AuRh2Ge (space group #123) by DFT (r2SCAN) (remark: without LO-TO splitting) -> highest-frequency Γ mode without LO–TO splitting 237 cm⁻¹
Al4InP4Sb (space group #160), under uniaxial strain of +1.5% in the [11-20] direction by DFT (PBEsol) (remark: without LO-TO splitting) -> highest-frequency Γ mode without LO–TO splitting 452 cm⁻¹
2H-WSe2 by r2SCAN+D3(BJ) (remark: without LO-TO splitting) -> highest-frequency Γ mode without LO–TO splitting 311 cm⁻¹ [experimental value: highest zone-centre phonon 310 cm⁻¹ (resonant Raman scattering)]
TaLi7O6 (space group #146), under uniaxial strain of -1.2% in the [0001] direction by DFT (PBEsol) (remark: without LO-TO splitting) -> highest-frequency Γ mode without LO–TO splitting 745 cm⁻¹
Ga2NAs (space group P-4m2), +4.5% shear strain between [110] and [001] by optPBE-vdW (remark: without LO-TO splitting) -> highest-frequency Γ mode without LO–TO splitting 488 cm⁻¹
Sn4PbTe5 (space group #166) by DFT (r2SCAN) (remark: without LO-TO splitting) -> highest-frequency Γ mode without LO–TO splitting 132 cm⁻¹
Al2Mn (space group #123), in the unit cell of MnGa2 by DFT (r2SCAN) (remark: without LO-TO splitting) -> highest-frequency Γ mode without LO–TO splitting 375 cm⁻¹
Ta2HfSiC4 (space group P3m1) by DFT (r2SCAN) (remark: without LO-TO splitting) -> highest-frequency Γ mode without LO–TO splitting 791 cm⁻¹
perovskite FeSrO3, under uniaxial strain of +1.5% in the [001] direction by hybrid DFT (HSE06) (remark: without LO-TO splitting) -> highest-frequency Γ mode without LO–TO splitting 536 cm⁻¹ [experimental value: unstrained FeSrO3 (cubic perovskite, Pm-3m): highest zone-centre phonon 559 cm⁻¹ (300 K, far-infrared ellipsometry)]
VNbMoP3 (space group R3) by hybrid DFT (HSE06) (remark: without LO-TO splitting) -> highest-frequency Γ mode without LO–TO splitting 428 cm⁻¹
Sr2MgSb2 (space group Cmc21), -2.4% uniaxial strain along [001], other dimensions held by DFT (PBEsol) (remark: without LO-TO splitting) -> highest-frequency Γ mode without LO–TO splitting 258 cm⁻¹
In2AuPd (space group #164) by DFT (PBEsol) (remark: without LO-TO splitting) -> highest-frequency Γ mode without LO–TO splitting 197 cm⁻¹
CoHgC4N4Se3S (space group P1), on the lattice of CdHgC4N4Se3S by DFT (r2SCAN) (remark: without LO-TO splitting) -> highest-frequency Γ mode without LO–TO splitting 2176 cm⁻¹
IBr (space group #14) by PBEsol+D3 (remark: without LO-TO splitting) -> highest-frequency Γ mode without LO–TO splitting 208 cm⁻¹
AgTiMg4 (space group #123) by PET-MAD-S 1.6 (machine-learned potential) (remark: without LO-TO splitting) -> highest-frequency Γ mode without LO–TO splitting 266 cm⁻¹
Hg2Zn3CdS5Se (space group #8), (001)-plane biaxial strain: +3.6%, cell clamped out of plane by hybrid DFT (HSE06) (remark: without LO-TO splitting) -> highest-frequency Γ mode without LO–TO splitting 291 cm⁻¹